Computed values

| Crystal | Symmetry | Case | Theory | Remark | Result | experiment |
|---|---|---|---|---|---|---|
| RuSe2 | P63/mmc | - | PET-OMAD-S (machine-learned potential) | doubtful: it includes the strain energy of another functional's geometry | formation energy -0.15 eV atom⁻¹ | RuSe2 (Pa-3): formation enthalpy = -162.1 kJ/mol (298.15 K, static decomposition pressures) |
| GaSe | - | sheet | RPBE | - | valence band maximum below the vacuum level 5.72 eV | - |